Computed values

Ga$_5$AlP$_2$As$_4$ [P1] by GFN1-xTB (tight binding) => longitudinal speed of sound in a polycrystal 4.671 km/s, transverse speed of sound in a polycrystal 2.604 km/s, elastic Debye temperature 303.1 K
Na$_4$SiGeO$_6$ [Cm] by PBE => longitudinal speed of sound in a polycrystal 5.846 km/s, transverse speed of sound in a polycrystal 3.275 km/s, elastic Debye temperature 451.7 K
Ag$_2$K$_4$SbAs [Amm2] by PBE => longitudinal speed of sound in a polycrystal 2.929 km/s, transverse speed of sound in a polycrystal 1.599 km/s, elastic Debye temperature 165.3 K
In2GaAlSb3As [Pmm2] by PET-OMat-S (machine-learned potential) => longitudinal speed of sound in a polycrystal 3.860 km/s, transverse speed of sound in a polycrystal 2.164 km/s, elastic Debye temperature 227.0 K
Ga4Al4N2As5P [Cm] by GFN1-xTB (tight binding) => longitudinal speed of sound in a polycrystal 5.018 km/s, transverse speed of sound in a polycrystal 2.811 km/s, elastic Debye temperature 346.2 K
beta-gallium nitride by GFN1-xTB (tight binding) => longitudinal speed of sound in a polycrystal 5.620 km/s, transverse speed of sound in a polycrystal 3.179 km/s, elastic Debye temperature 448.8 K [experimental value: GaN (P63mc): transverse speed of sound = 4.444 km/s (single crystal, average of measured single-crystal elastic constants), Debye temperature = 600 K (298 K); GaN (wurtzite, P63mc): longitudinal speed of sound = 8 km/s]
Ga$_2$InAlS$_6$ [R3] by LDA => longitudinal speed of sound in a polycrystal 5.881 km/s, transverse speed of sound in a polycrystal 2.899 km/s, elastic Debye temperature 367.6 K
Ge$_5$C$_3$ [P$\bar{4}$3m] by LDA => longitudinal speed of sound in a polycrystal 6.859 km/s, transverse speed of sound in a polycrystal 4.097 km/s, elastic Debye temperature 559.2 K
normal spinel Mg2SnO4 [Fd-3m] by rigid-ion Morse (force field) => longitudinal speed of sound in a polycrystal 6.723 km/s, transverse speed of sound in a polycrystal 3.220 km/s, elastic Debye temperature 476.2 K [experimental value: longitudinal speed of sound = 6.83 km/s (spinel, polycrystal), transverse speed of sound = 3.91 km/s (spinel, polycrystal)]
B6AsP2Sb3 [P31m] by PBE => longitudinal speed of sound in a polycrystal 7.111 km/s, transverse speed of sound in a polycrystal 4.537 km/s, elastic Debye temperature 597.4 K
AlGa3As3Sb [Pmm2] by GFN1-xTB (tight binding) => longitudinal speed of sound in a polycrystal 4.379 km/s, transverse speed of sound in a polycrystal 2.329 km/s, elastic Debye temperature 266.5 K
cubic perovskite barium stannate by PBEsol => longitudinal speed of sound in a polycrystal 6.240 km/s, transverse speed of sound in a polycrystal 3.661 km/s, elastic Debye temperature 501.0 K [experimental value: longitudinal speed of sound = 6150 m/s, or 6.15 km/s (cubic perovskite), transverse speed of sound = 3.81 km/s (at 95% of the theoretical density, at room temperature, by ultrasonic pulse-echo, on a sintered polycrystal), Debye temperature = 522 K (ceramic, from elastic constants, 95% dense, ultrasonic pulse-echo)]
zinc-blende AlAs [F-43m] by GFN1-xTB (tight binding) => longitudinal speed of sound in a polycrystal 5.156 km/s, transverse speed of sound in a polycrystal 2.655 km/s, elastic Debye temperature 317.4 K [experimental value: longitudinal speed of sound = 5.7 km/s (approximate, derived from GaAs/AlAs superlattice line frequencies with elastic model, along growth axis, Raman folded acoustic phonons), Debye temperature = 417 K (cubic, 300 K)]
SnGeSi$_4$ [P$\bar{1}$] by PET-OMat-S (machine-learned potential) => longitudinal speed of sound in a polycrystal 6.060 km/s, transverse speed of sound in a polycrystal 3.595 km/s, elastic Debye temperature 416.4 K
Al3GaSbAs3 [R3m] by GFN1-xTB (tight binding) => longitudinal speed of sound in a polycrystal 4.322 km/s, transverse speed of sound in a polycrystal 2.354 km/s, elastic Debye temperature 274.4 K
Ga$_2$TlNaTe$_4$ [I422] by PBEsol => longitudinal speed of sound in a polycrystal 2.750 km/s, transverse speed of sound in a polycrystal 1.570 km/s, elastic Debye temperature 170.1 K